CaMoO3 (Imma) | r2SCAN+rVV10 | V/N: 11.9 A^3/atom [experiment: CaMoO3 (Pnma): volume 11.84 Å³/atom (diffraction)]